Computed values

* CH3NC(CH3)NC(ads) → CH2NC(CH3)NC(ads) + H(ads) on the Rh(111) surface: optB88-vdW//rev-vdW-DF2 (remark: not checked against measurements) ΔE of reaction with adsorbates at infinite separation -0.09 eV
* single Ni adatom on the Al-terminated surface of the CsCl-type NiAl(210) slab, ideal cut, lowest-energy termination: RPBE (remark: not checked against measurements) ΔE_f^eff vs. stoichiometric bulk at 300 °C 0.29 eV
* hcp zirconium: rev-vdW-DF2 atomic volume 22.9 Å3/atom [lab value: volume = 23.28 Å³/atom (diffraction)]
* hexagonal GaN (P63mc) with Si substituting for 6.25% of the Ga atoms (2.7×10²¹ cm⁻³), periodic array of neutral dopants, at the undoped r2SCAN lattice, no spin-orbit coupling: HSE06 on r2SCAN geometries (remark: not checked against measurements) penetration of the Fermi level into the conduction band of the impurity-free host with as many electrons in a uniform positive background 1.992 eV
* CdTe (space group F-43m), coherent twin boundary on (111), a rotation twin, with 2×10²⁰ free electrons per cm³: DFT (r2SCAN) excess volume per unit fault area, ΔV/A 0.01 angstrom
* the gas-phase dissociation GaH2(OSiMe3) → GaH(OSiMe3) + H: CCSD(T)//ωB97X-D3(BJ) (remark: not checked against measurements) bond cleavage energy at 0 K 3.37 eV
* the gas-phase dissociative electron attachment e⁻ + IrF3 → IrF2⁻ + F: PBE0-D3(BJ)//ωB97X-D3(BJ) (remark: not checked against measurements) reaction threshold energy from thermochemistry at 0 K 0.53 eV
* low-density amorphous InGaZnO4 (5.53 g/cm³), In atom (neighbours O at 2.10, 2.13, 2.19, 2.22, 2.26 and 2.27 Å; nearest metal Zn at 3.06 Å; 4.82 Å from the defect) at an O vacancy (charge +1; the missing O was bonded to 3 In and 1 Ga; nearest metals Ga at 1.8 Å, In at 2.3 Å, In at 2.5 Å, In at 2.7 Å and Ga at 3.3 Å): HSE06 on r2SCAN geometries (remark: not checked against measurements; a learned potential made the glass; this method's Ga and In couplings were 30 to 70% too small in two measured radicals; the isotropic part lacks core polarization; this form is never the stable one in HSE06) isotropic hyperfine interaction with the indium-115 nucleus 92.0 MHz, ¹¹⁵In A-tensor principal value (smallest by absolute value) 88.0 MHz, principal ¹¹⁵In hyperfine coupling constant of intermediate magnitude 89.0 MHz, largest-magnitude principal value of the ¹¹⁵In hyperfine tensor 99.0 MHz